Calculated properties

Compound & Symmetry & Method & Result & measured \\
\hline
SrZn$_{2}$ & P6/mmm & DFT-r2SCAN & theoretical E$_{gap}$ 0.00 eV & - \\
Ti$_{2}$Mo$_{2}$C$_{3}$P & P6$_{3}$/mmc & DFT-r2SCAN & E$_{form}$ -0.67 eV per atom & - \\
NaCu(CN)$_{2}$ & P6$_{3}$/mmc & DFT-HSE06 & theoretical min. direct gap 3.67 eV & - \\
KMn$_{2}$O$_{4}$ & C2/m & DFT-PBE & net magnetic moment μ 0.05 Bohr magnetons per atom & - \\
Sc$_{2}$Ga$_{3}$ & P4/m & DFT-r2SCAN & atomic volume 18.3 Å3/atom & - \\
NaSbF$_{6}$ & Fm-3m & DFT-r2SCAN & atomic volume 18.0 Å3/atom & volume 17.13 Å³/atom (diffraction) \\
LaRuP & P4/nmm & DFT-PBE & atomic volume 22.2 Å3/atom & - \\
LuOI & P4/nmm & optB86b-vdW & E$_{form}$ -2.76 eV per atom & - \\